{"compound": "NbIrCo2", "space_group": "P4/mmm, no. 123", "method": "LDA", "cell volume per atom [Å3/atom]": 12.4}
{"compound": "zinc-blende GaN", "space_group": "F-43m", "system": "+3% biaxial strain in the (110) plane, other dimensions held", "method": "GGA-PBE", "average electron effective mass [m₀]": 0.13, "measured": "unstrained GaN (zincblende, F-43m): electron mass = 0.15 m_e"}
{"compound": "NaIO2F2", "space_group": "Cmcm, no. 63", "method": "GGA-PBEsol", "remark": "doubtful", "reciprocal of the direction-averaged inverse hole effective mass [m₀]": 2.021}
{"compound": "cubic cesium lead fluoride", "system": "(001) plane strained biaxially by +1%", "method": "MACE-MPA-0 (machine-learned potential)", "remark": "without LO-TO splitting", "highest Γ-point phonon frequency [cm-1]": 141}
{"compound": "Na6SbBi", "space_group": "P-6m2", "method": "LDA", "remark": "doubtful", "frequency of the lowest Γ-point optical mode (negative values denote imaginary frequencies) [cm-1]": 48.05}
{"compound": "LaBi2O4Cl", "space_group": "P4/mmm, no. 123", "system": "[110], [001] shear strain component = +2.25%", "method": "GW (G0W0 from PBE)", "calculated minimum direct energy gap [eV]": 2.245, "measured": "unstrained LaBi2O4Cl (P21/c): band gap = 2.79 eV (powder, optical absorption edge)"}
{"compound": "w-aluminum nitride", "method": "GGA-PBE", "frequency of the lowest Γ-point optical mode (negative values denote imaginary frequencies) [cm-1]": 237.2, "average high-frequency dielectric constant": 4.543, "measured": "electronic permittivity = 4.6"}
{"compound": "rhombohedral antimony", "system": "(0001) plane strained biaxially by +2%", "method": "SevenNet-0 (machine-learned potential)", "remark": "without LO-TO splitting", "highest Γ-point phonon frequency [cm-1]": 127, "measured": "Sb (R-3m): highest zone-centre phonon = 150 cm⁻¹ (at room temperature, by Raman spectroscopy, on crystalline antimony of 99.999% purity)"}
{"compound": "Fe2Pd", "space_group": "P-3m1, no. 164", "system": "in the Fe2Ni lattice", "method": "GGA-PBEsol", "mean NN distance [Å]": 2.362, "Pd-site bond length averaged over the 12 nearest neighbours [Å]": 2.549}
{"compound": "CoCuIn3", "space_group": "P3m1, no. 156", "method": "PET-OMat-S (machine-learned potential)", "bulk modulus [GPa]": 83}
{"compound": "Cd3S2Se", "space_group": "P3m1, no. 156", "method": "GGA-PBEsol", "remark": "doubtful: it includes the strain energy of another functional's geometry", "enthalpy of formation [eV per atom]": -0.58}
{"compound": "Ga3B3N5As", "space_group": "Cm, no. 8", "method": "GGA-PBE", "average electron effective mass [m₀]": 0.41}
{"compound": "ZrSnO4", "space_group": "P-4m2, no. 115", "method": "LDA", "remark": "doubtful: it includes the strain energy of another functional's geometry", "enthalpy of formation [eV per atom]": -2.90}
{"compound": "HfZr2N3", "space_group": "I4/mmm, no. 139", "method": "GGA-PBE", "remark": "doubtful: it includes the strain energy of another functional's geometry", "ΔE relative to the Cmcm configuration [meV atom⁻¹]": -3.358}
{"compound": "GeZrSi2O8", "space_group": "I-4m2, no. 119", "method": "GGA-PBE", "cell volume per atom [Å3/atom]": 10.5}
{"compound": "tetragonal barium titanate", "method": "SevenNet-l3i5 (machine-learned potential)", "cell volume per atom [Å3/atom]": 13.5, "measured": "volume = 12.85 Å³/atom (diffraction)"}
{"compound": "CaZrMoO6", "space_group": "P312, no. 149", "method": "GGA-PBE", "remark": "doubtful", "reciprocal of the direction-averaged inverse hole effective mass [m₀]": 3.851}
{"compound": "Rb2Co3S4", "space_group": "Fmmm, no. 69", "method": "SevenNet-0 (machine-learned potential)", "enthalpy of formation [eV per atom]": -0.61}
{"compound": "vanadium diselenide", "system": "two-dimensional crystal", "method": "optB88-vdW", "remark": "doubtful", "magnetic moment per atom [μB per atom]": 0.11}
{"compound": "w-BN", "space_group": "P63mc", "system": "-1% biaxial strain in the (10-10) plane", "method": "GGA-PBE", "cell volume per atom [Å3/atom]": 5.9, "measured": "unstrained BN (F-43m): volume = 5.91 Å³/atom (diffraction)"}
{"compound": "TiSnS2Se2", "system": "two-dimensional crystal", "method": "GGA-PBE", "remark": "doubtful", "WF [eV]": 6.03}
{"compound": "Mo2Ta2CN3", "space_group": "P3m1, no. 156", "method": "MACE-MPA-0 (machine-learned potential)", "stiffness matrix element C44 [GPa]": 95.69}
{"compound": "Pb4SnSeTe4", "space_group": "Imm2", "system": "+2.4% uniaxial strain along [001]", "method": "GGA-PBE", "average electron effective mass [m₀]": 0.15}
{"compound": "Ni5In4Sn3", "space_group": "I4mm, no. 107", "method": "GGA-PBE", "largest atomic spin magnetic moment [μ_B]": 0.000}
{"compound": "Nb3WMo3", "space_group": "R3m, no. 160", "method": "PET-OMAD-S (machine-learned potential)", "G_Hill [GPa]": 32.57, "Young's modulus (Voigt–Reuss–Hill average) [GPa]": 92.86, "stiffness matrix element C11 [GPa]": 292.9, "stiffness matrix element C12 [GPa]": 158.4, "stiffness matrix element C13 [GPa]": 152.0, "stiffness matrix element C33 [GPa]": 364.5}
{"compound": "MoSi2-type Hf2Cu", "space_group": "I4/mmm, no. 139", "system": "(001) plane strained biaxially by -0.8%", "method": "r²SCAN", "out-of-plane strain normal to (001) [%]": 0.883}
{"compound": "HfFe6Ga6", "space_group": "Immm", "method": "WC", "magnetic moment per atom [μB per atom]": 0.79}
{"compound": "W2Mo2Se7Te", "space_group": "Pm, no. 6", "system": "(001) plane strained biaxially by -1%", "method": "PBE+D3(BJ)", "cell volume per atom [Å3/atom]": 20.1}
{"compound": "Te", "space_group": "Pm-3m", "system": "at 4 GPa", "method": "GGA-PBEsol", "cell volume per atom [Å3/atom]": 29.2, "measured": "Te (P3121) at ambient pressure: volume = 33.94 Å³/atom (diffraction)"}
{"compound": "GaAlO3", "space_group": "R-3, no. 148", "system": "uniaxially strained by +1.2% along [0001]", "method": "LDA", "reciprocal of the direction-averaged inverse hole effective mass [m₀]": 1.587}
{"compound": "tetragonal lanthanum oxyfluoride", "system": "uniaxially strained by -1.2% along [110]", "method": "GGA-PBE", "calculated E_g [eV]": 4.64}
{"compound": "CaTiAsI", "space_group": "Pmm2", "method": "r²SCAN", "magnetic moment per atom [μB per atom]": 0.50}